Calculations on a (110) slab of CCoLu [P4/mmm, #123] with DFT-r2SCAN yield an electron work function of 3.9 eV.
With DFT-r2SCAN, we obtain for CaO7Si2Sr2 [P-421m, #113] a magnetic moment of 0.0 μB per atom.
Calculations on O4OsV [I41md, #109] with r2SCAN+U yield a D_calc of 8.16 g/cc.
Calculations on P2Ru2Se [Pmn21, #31] with r2SCAN+rVV10 yield a D_calc of 7.47 g/cc, a cohesive energy of the solid of 5.19 eV atom⁻¹ and a DOS at the Fermi level of 0.256 per eV per atom.
Calculations on AgBi2O6Sb [P21, #4] with r2SCAN+rVV10 yield a D_calc of 8.76 g/cc, an E_compound − E_competing phases of 48 meV/atom and a cohesive energy of the solid of 4.09 eV atom⁻¹.
Calculations on F2Mn [Pa-3, #205] with r2SCAN+U+rVV10 yield a m_net per magnetic atom (spins free to rotate) of 0.00 Bohr magnetons.
Calculations on AlBaHf [Cmcm, #63] with DFT-r2SCAN yield a cell volume per atom of 35 Å³/atom.
Calculations on Mn2O5P [C2/c, #15] with r2SCAN+U yield a D_calc of 4.04 g/cc and an E_compound − E_competing phases of 27 meV/atom.
Calculations on BiIMg2 [I-42d, #122] with DFT-HSE06 yield a theoretical smallest direct gap of 1.66 eV and a theoretical electronic band gap E_g with SOC included of 1.18 eV.
With DFT-r2SCAN, we obtain for BeF6Mn [P21/m, #11] a magnetic moment of 0.0 μB per atom.
Calculations on CoFeP [P-62m, #189] with OFR2 yield a D_calc of 7.61 g/cc and a DOS at the Fermi level of 0.21 per eV per atom.
With r2SCAN+rVV10, we obtain for Ba2CrHg6O24Ru4Sc3 [R-3, #148] an energy gain of noncollinear order over the lowest collinear state of 3.3 meV per magnetic atom, a frozen-geometry noncollinear (NCL) energy gain of 3.1 meV per magnetic atom, a stabilisation energy of the lowest-energy order found (collinear or non-collinear) with respect to the candidate's own magnetic order of 3.3 meV per magnetic atom, an angle between the nearest non-collinear spins of 138 degrees, a m_net per magnetic atom (spins free to rotate) of 0.14 Bohr magnetons and a net magnetization after relaxing the spin orientations of 0.02 T.
With DFT-r2SCAN, we obtain for Lu3O4 [P-1, #2] an enthalpy of formation of -3.6 eV atom⁻¹.
Calculations on V3B4 [Immm] with r2SCAN with the coupling to phonons yield a r2SCAN Sommerfeld coefficient of 8.08 mJ/(mol K²).
With DFT-r2SCAN, we obtain for the (100) surface of FeAl3 [P4/mmm] an electron work function of 3.7 eV.
With r2SCAN+rVV10, we obtain for the (011) surface of Tl4In2Se5 [P21/c] a surface formation energy of 0.3 J/m^2.
With DFT-r2SCAN, we obtain for AgC3Zn5 [P6mm, #183] a D_calc of 5.96 g/cc, an E_compound − E_competing phases of 139 meV/atom, a cohesive energy of the solid of 3.56 eV atom⁻¹ and a DOS at the Fermi level of 0.19 per eV per atom.
Calculations on C3Nb3Pd4 [P-3, #147] with DFT-r2SCAN yield a cell volume per atom of 13 Å³/atom.
With r2SCAN+rVV10, we obtain for RhS4V [P1, #1] a magnetic moment of 0.0 μB per atom.
With DFT-r2SCAN, we obtain for beta-cristobalite AlO4P a cell volume per atom of 18 Å³/atom. In experiments on AlO4P (P3221), the volume is 12.88 Å³/atom (298 K, diffraction).
Calculations on BrHOSn [P21/c, #14] with r2SCAN+rVV10 yield a magnetic moment of 0.0 μB per atom.
With DFT-r2SCAN, we obtain for La2O5W [P2/m, #10] a D_calc of 7.36 g/cc, an E_compound − E_competing phases of 23 meV/atom and a cohesive energy of the solid of 6.96 eV atom⁻¹.
With DFT-r2SCAN, we obtain for SrY3Pd4Bi5 [P-4m2] (no spin) a cell volume per atom of 27 Å³/atom.
Calculations on AsHfMn [Pnma, #62] with DFT-r2SCAN yield an enthalpy of formation of -0.8 eV atom⁻¹.
With r2SCAN+U, we obtain for VMoF7 [Imma] a D_calc of 3.33 g/cc and an E_compound − E_competing phases of 38 meV/atom.
Calculations on orthorhombic Al6Mn with DFT-r2SCAN yield a cell volume per atom of 15 Å³/atom.
Calculations on NiPd6Te [Fm-3m, #225] with DFT-PBEsol (remark: the magnetic order is undecided) yield a largest site-resolved magnetic moment of 0.56 Bohr magnetons, a magnetization of 0.08 T, an absolute value of the spin polarization at E_F of 37 % and an energy of the lowest non-ferromagnetic order relative to the ferromagnetic state of 3 meV per magnetic atom.
Calculations on Sc2CBr2 [P-3m1] with DFT-r2SCAN yield a magnetic moment of 0.0 μB per atom.
Calculations on MnS4ScTi [Imma, #74] with DFT-r2SCAN (remark: the magnetic order is undecided) yield a largest site-resolved magnetic moment of 4.12 Bohr magnetons, a magnetization of 0.33 T, an absolute value of the spin polarization at E_F of 100 % and an energy of the lowest non-ferromagnetic order relative to the ferromagnetic state of -19 meV per magnetic atom.
With DFT-r2SCAN, we obtain for NiRhSe4 [P2/m] a largest site-resolved magnetic moment of 0.99 Bohr magnetons, a magnetization of 0.00 T, an absolute value of the spin polarization at E_F of 0.00 % and an energy of the lowest non-ferromagnetic order relative to the ferromagnetic state of -44.4 meV per magnetic atom.
Calculations on Al4O8W [P21/c, #14] with DFT-HSE06 yield a magnetic moment of 0.0 μB per atom.
With r2SCAN+rVV10, we obtain for C4I5K4Pt2Rb5 [C2/m, #12] a magnetic moment of 0.0 μB per atom.